First-principles data

BiMnO3 (C2/c) was studied in revPBE (remark: without LO-TO splitting), where its highest-frequency Γ mode without LO–TO splitting equals 498 cm⁻¹. In experiments on it, the highest zone-centre phonon is 637 cm⁻¹ (at 300 K, by Raman spectroscopy, on a single crystal).

rock-salt KBr (Fm-3m) was studied in AM05 (remark: without LO-TO splitting), where its highest-frequency Γ mode without LO–TO splitting equals 98 cm⁻¹. When KBr (Fm-3m) is measured, the highest zone-centre phonon is 115 cm⁻¹ (film, far-infrared transmission).

Within DFT-PBEsol, carobbiite (KF) (remark: without LO-TO splitting) is found to have a highest-frequency Γ mode without LO–TO splitting of 179 cm⁻¹. Experimentally, it has a highest zone-centre phonon of 185.8 cm⁻¹.

cubic ZrBaO$_{3}$ was studied in PBE+D3 (remark: without LO-TO splitting), where its highest-frequency Γ mode without LO–TO splitting equals 492 cm⁻¹. Experimentally, it has a highest zone-centre phonon of 516 cm⁻¹ (cubic perovskite, single crystal, infrared reflectivity with Kramers-Kronig analysis).

wurtzite BeO (P6$_{3}$mc) was studied in rVV10 (remark: without LO-TO splitting), where its highest-frequency Γ mode without LO–TO splitting equals 866 cm⁻¹. Experiment gives BeO (P63mc) a highest zone-centre phonon of 1097 cm⁻¹ (bromellite, Raman).

wurtzite AlN (P63mc) was studied in optB86b-vdW (remark: without LO-TO splitting), where its highest-frequency Γ mode without LO–TO splitting equals 715 cm⁻¹. As measured, AlN (F-43m) has a highest zone-centre phonon of 646 cm⁻¹ (film, infrared spectroscopic ellipsometry).

Within PET-OMAD, harmonic, on a structure that the potential relaxed and DFT didn't, cubic BaF$_{2}$ (remark: without LO-TO splitting) is found to have a highest-frequency Γ mode without LO–TO splitting of 236 cm⁻¹. In experiments on BaF2 (Fm-3m), the highest zone-centre phonon is 240.9 cm⁻¹ (fluorite, single crystal, 300 K, Raman spectroscopy).

Within PBEsol, harmonic, on the crystal relaxed again in that, pretulite (ScPO$_{4}$) (remark: without LO-TO splitting) is found to have a highest-frequency Γ mode without LO–TO splitting of 1060 cm⁻¹.

Within BLYP, CrCuO$_{2}$ (R-3m) (remark: without LO-TO splitting) is found to have a highest-frequency Γ mode without LO–TO splitting of 634 cm⁻¹. As measured, it has a highest zone-centre phonon of 702.7 cm⁻¹ (3-layer polytype, powder, Raman).

Within PET-OMat, harmonic, on a structure that the potential relaxed and DFT didn't, brucite MgO$_{2}$H$_{2}$ (P-3m1) (remark: without LO-TO splitting) is found to have a highest-frequency Γ mode without LO–TO splitting of 3775 cm⁻¹. Experiment gives MgO2H2 (P-3m1) a highest zone-centre phonon of 3697 cm⁻¹ (brucite, powder, FTIR).

Within r²SCAN+D3, perovskite CuKF$_{3}$ (I4/mcm) (remark: without LO-TO splitting) is found to have a highest-frequency Γ mode without LO–TO splitting of 501 cm⁻¹.

Within MS2, beta-CrK$_{2}$O$_{4}$ (remark: without LO-TO splitting) is found to have a highest-frequency Γ mode without LO–TO splitting of 969 cm⁻¹.

Within revPBE, corundum-type Ta$_{2}$Mg$_{4}$O$_{9}$ (remark: without LO-TO splitting) is found to have a highest-frequency Γ mode without LO–TO splitting of 776 cm⁻¹. When it is measured, the highest zone-centre phonon is 823 cm⁻¹ (powder, 84 K, Raman scattering).

elpasolite FeNaCs$_{2}$Cl$_{6}$ was studied in r²SCAN+D4 (remark: without LO-TO splitting), where its highest-frequency Γ mode without LO–TO splitting equals 291 cm⁻¹. Experiment gives FeNaCs2Cl6 (Fm-3m) a highest zone-centre phonon of 299.7 cm⁻¹ (single crystal, 110 K, polarised Raman scattering).

perovskite MgKF$_{3}$ (Pm-3m) was studied in optB86b-vdW (remark: without LO-TO splitting), where its highest-frequency Γ mode without LO–TO splitting equals 463 cm⁻¹. In experiments on it, the highest zone-centre phonon is 498 cm⁻¹ (cubic perovskite, highest of three infrared-active f1u modes, infrared absorption).

Within LAK, tellurantimony (Sb$_{2}$Te$_{3}$) (remark: without LO-TO splitting) is found to have a highest-frequency Γ mode without LO–TO splitting of 163 cm⁻¹. Experimentally, it has a highest zone-centre phonon of 165 cm⁻¹ (rhombohedral, Raman spectroscopy).

Within r²SCAN0, rock-salt SrSe (Fm-3m) (remark: without LO-TO splitting) is found to have a highest-frequency Γ mode without LO–TO splitting of 139 cm⁻¹. Measurements on it find a zone-centre TO phonon of 141 cm⁻¹.

Within optB88-vdW, tetragonal GaAgS$_{2}$ (remark: without LO-TO splitting) is found to have a highest-frequency Γ mode without LO–TO splitting of 339 cm⁻¹. Measurements on it find a highest zone-centre phonon of 368 cm⁻¹ (a transverse E mode).

Within DFT-r2SCAN, wurtzite ZnO (P6$_{3}$mc) (remark: without LO-TO splitting) is found to have a highest-frequency Γ mode without LO–TO splitting of 543 cm⁻¹. When ZnO (P63mc) is measured, the highest zone-centre phonon is 552 cm⁻¹ (the silent B1 mode, at 10 K, by inelastic neutron scattering, on a single crystal).

rock-salt PbTe was studied in r²SCAN+D3 (remark: without LO-TO splitting), where its highest-frequency Γ mode without LO–TO splitting equals 32 cm⁻¹. In the lab, it shows a highest zone-centre phonon of 25.81 cm⁻¹ (rocksalt, single crystal, 100 K, inelastic neutron scattering).

Within PET-MAD, harmonic, on a structure that the potential relaxed and DFT didn't, WAg$_{2}$O$_{4}$ (Pnn2) (remark: without LO-TO splitting) is found to have a highest-frequency Γ mode without LO–TO splitting of 875 cm⁻¹. In the lab, WAg2O4 (Fd-3m) shows a highest zone-centre phonon of 912 cm⁻¹ (powder, micro-Raman).

α-Bi$_{2}$Te$_{3}$ was studied in DFT-HSE06 (remark: without LO-TO splitting), where its highest-frequency Γ mode without LO–TO splitting equals 148 cm⁻¹. As measured, it has a highest zone-centre phonon of 134 cm⁻¹ (tetradymite, Raman spectroscopy).

Within RPBE, HgCl (I4/mmm) (remark: it relaxed far from the starting structure; without LO-TO splitting) is found to have a highest-frequency Γ mode without LO–TO splitting of 296 cm⁻¹. As measured, it has a highest zone-centre phonon of 279 cm⁻¹ (Raman and infrared spectroscopy).

rock-salt RbI was studied in BEEF-vdW (remark: without LO-TO splitting), where its highest-frequency Γ mode without LO–TO splitting equals 68 cm⁻¹. As measured, RbI (Fm-3m) has a highest zone-centre phonon of 76 cm⁻¹ (film, far-infrared transmission).

GaAgTe$_{2}$ (I-42d) was studied in SCAN (remark: without LO-TO splitting), where its highest-frequency Γ mode without LO–TO splitting equals 202 cm⁻¹.

cubic SrTiO3 (Pm-3m) was studied in RPBE (remark: without LO-TO splitting), where its highest-frequency Γ mode without LO–TO splitting equals 490 cm⁻¹. Measurements on SrTiO3 (Pm-3m) find a highest zone-centre phonon of 546 cm⁻¹ (cubic perovskite, earlier experimental reports).

Within PBE+D3, rock-salt SrO (Fm-3m) (remark: without LO-TO splitting) is found to have a highest-frequency Γ mode without LO–TO splitting of 205 cm⁻¹. In experiments on SrO (Fm-3m), the highest zone-centre phonon is 224.2 cm⁻¹ (TO mode).

xenotime HoPO$_{4}$ was studied in LAK (remark: without LO-TO splitting), where its highest-frequency Γ mode without LO–TO splitting equals 1054 cm⁻¹. Measurements on it find a highest zone-centre phonon of 1057 cm⁻¹ (Raman).

Within DFT (LDA), tetragonal ErPO$_{4}$ (remark: without LO-TO splitting) is found to have a highest-frequency Γ mode without LO–TO splitting of 1072 cm⁻¹. In the lab, it shows a highest zone-centre phonon of 1058 cm⁻¹ (295 K, micro-Raman).

inverse spinel NiFe2O4 (Imma) was studied in PBE0 (remark: without LO-TO splitting), where its highest-frequency Γ mode without LO–TO splitting equals 718 cm⁻¹. As measured, NiFe2O4 (spinel, Fd-3m) has a highest zone-centre phonon of 700 cm⁻¹ (powder, Raman).

Within PET-OMat, harmonic, on a structure that the potential relaxed and DFT didn't, YLF (YLiF$_{4}$) (remark: without LO-TO splitting) is found to have a highest-frequency Γ mode without LO–TO splitting of 442 cm⁻¹. Experimentally, YLiF4 (I41/a) has a highest zone-centre phonon of 447 cm⁻¹ (Raman).

AlTa$_{4}$C$_{3}$ (P6$_{3}$/mmc) was studied in optB86b-vdW (remark: without LO-TO splitting), where its highest-frequency Γ mode without LO–TO splitting equals 680 cm⁻¹. Experiment gives AlTa4C3 (P63/mmc) a highest zone-centre phonon of 685 cm⁻¹ (α, highest Raman-active mode, E1g, Raman spectroscopy).